Calculated properties

Task: estimate the PET-MAD-S 1.6 (machine-learned potential) result for HfNbC2 [P4/mmm] (remark: without LO-TO splitting).
Answer: maximum zone-center phonon frequency (no LO-TO splitting) 615 cm⁻¹

Q: What does PET-MAD-S 1.6 (machine-learned potential) give for LaLuF6 [P2/m] (remark: without LO-TO splitting)?
A: The maximum zone-center phonon frequency (no LO-TO splitting) is 459 cm⁻¹.

Task: estimate the rev-vdW-DF2 result for AlBNAs [P3m1] (remark: without LO-TO splitting).
Answer: maximum zone-center phonon frequency (no LO-TO splitting) 1067 cm⁻¹

Q: What does PET-OMat-S+D3(BJ) (machine-learned potential) give for Cd2HgS3 [I-4m2] ((001) plane strained biaxially by -2%) (remark: without LO-TO splitting)?
A: The maximum zone-center phonon frequency (no LO-TO splitting) is 289 cm⁻¹.

Task: estimate the MACE-MPA-0 (machine-learned potential) result for HfTi3Al2C2 [P3m1] (remark: without LO-TO splitting).
Answer: maximum zone-center phonon frequency (no LO-TO splitting) 530 cm⁻¹

Task: estimate the PET-OMat-S (machine-learned potential) result for GaInAsSb [R3m] (remark: without LO-TO splitting).
Answer: maximum zone-center phonon frequency (no LO-TO splitting) 229 cm⁻¹

Task: estimate the GFN1-xTB (tight binding) result for TiMoS3Se [P3m1] (remark: doubtful: it relaxed to a cell whose proportions differ from the given one's by over 8%; without LO-TO splitting).
Answer: maximum zone-center phonon frequency (no LO-TO splitting) 388 cm⁻¹

Q: What does MACE-MPA-0+D3(BJ) (machine-learned potential) give for HfSn3S5Se3 [Pm] (remark: without LO-TO splitting)?
A: The maximum zone-center phonon frequency (no LO-TO splitting) is 319 cm⁻¹.

Task: estimate the PET-OMAD-S (machine-learned potential) result for HfTi3Si2Ge2 [Pm] (remark: without LO-TO splitting).
Answer: maximum zone-center phonon frequency (no LO-TO splitting) 391 cm⁻¹

Q: What does DFT-LDA give for SbFeO3 [R3m] (remark: without LO-TO splitting)?
A: The maximum zone-center phonon frequency (no LO-TO splitting) is 631 cm⁻¹.

Q: What does DFT (PBEsol) give for CuPt-ordered InGaAs2 [R3m] (+3.6% biaxial strain in the (0001) plane, other dimensions held) (remark: without LO-TO splitting)?
A: The maximum zone-center phonon frequency (no LO-TO splitting) is 236 cm⁻¹.

Q: What does r2SCAN meta-GGA give for W2MoSi6 [C2/m] ((010) plane strained biaxially by -0.5%) (remark: without LO-TO splitting)?
A: The maximum zone-center phonon frequency (no LO-TO splitting) is 463 cm⁻¹.

Task: estimate the DFT (PBEsol) result for trigonal lithium hexafluorozirconate (remark: without LO-TO splitting).
Answer: maximum zone-center phonon frequency (no LO-TO splitting) 571 cm⁻¹

Task: estimate the PET-OMat-S (machine-learned potential) result for MoRu [P-6m2] (at 2.5 gigapascals) (remark: without LO-TO splitting).
Answer: maximum zone-center phonon frequency (no LO-TO splitting) 179 cm⁻¹

Q: What does DFT (PBEsol) give for Y2BiO2 [I4/mmm] ((001) plane strained biaxially by +0.75%) (remark: without LO-TO splitting)?
A: The maximum zone-center phonon frequency (no LO-TO splitting) is 525 cm⁻¹.

Task: estimate the DFT (PBEsol) result for HfPtSi [F-43m] (in the unit cell of TiPtSi) (remark: without LO-TO splitting).
Answer: maximum zone-center phonon frequency (no LO-TO splitting) 319 cm⁻¹

Q: What does DFT (PBEsol) give for LiMg2Pt [Fm-3m] ((001) plane strained biaxially by +1%) (remark: without LO-TO splitting)?
A: The maximum zone-center phonon frequency (no LO-TO splitting) is 366 cm⁻¹.

Q: What does Stillinger-Weber (force field) give for Hg5Se4Te [I-4m2] (-1% uniaxial strain parallel to [001]) (remark: without LO-TO splitting)?
A: The maximum zone-center phonon frequency (no LO-TO splitting) is 214 cm⁻¹.

Q: What does DFT (PBEsol) give for SiGe [P3m1] (biaxially strained by +3.6% in the (0001) plane, cell otherwise fixed) (remark: without LO-TO splitting)?
A: The maximum zone-center phonon frequency (no LO-TO splitting) is 432 cm⁻¹.
As measured, Si0.5Ge0.5 (diamond-type random alloy, Fd-3m) has a highest zone-centre phonon of 490 cm⁻¹ (film, 300 K, Raman scattering).

Q: What does DFT (PBE) give for aluminum nitride (AlN) ((11-20) plane strained biaxially by -3%) (remark: without LO-TO splitting)?
A: The maximum zone-center phonon frequency (no LO-TO splitting) is 741 cm⁻¹.
As measured, AlN (F-43m) has a highest zone-centre phonon of 646 cm⁻¹ (film, infrared spectroscopic ellipsometry).

Task: estimate the PET-OMAD-S (machine-learned potential) result for Mg3ZnO4 [Pm-3m] (remark: without LO-TO splitting).
Answer: maximum zone-center phonon frequency (no LO-TO splitting) 521 cm⁻¹

Q: What does DFT-LDA give for rock-salt GaN [Fm-3m] (-3% biaxial strain in the (001) plane) (remark: without LO-TO splitting)?
A: The maximum zone-center phonon frequency (no LO-TO splitting) is 384 cm⁻¹.
When unstrained GaN (F-43m) is measured, the highest zone-centre phonon is 552 cm⁻¹.

Task: estimate the PET-OMat-S (machine-learned potential) result for GeBiInSe4 [I-4m2] (remark: without LO-TO splitting).
Answer: maximum zone-center phonon frequency (no LO-TO splitting) 143 cm⁻¹

Task: estimate the r2SCAN meta-GGA result for TeSe3 [P4/mmm] (+0.8% uniaxial strain along [001]) (remark: without LO-TO splitting).
Answer: maximum zone-center phonon frequency (no LO-TO splitting) 162 cm⁻¹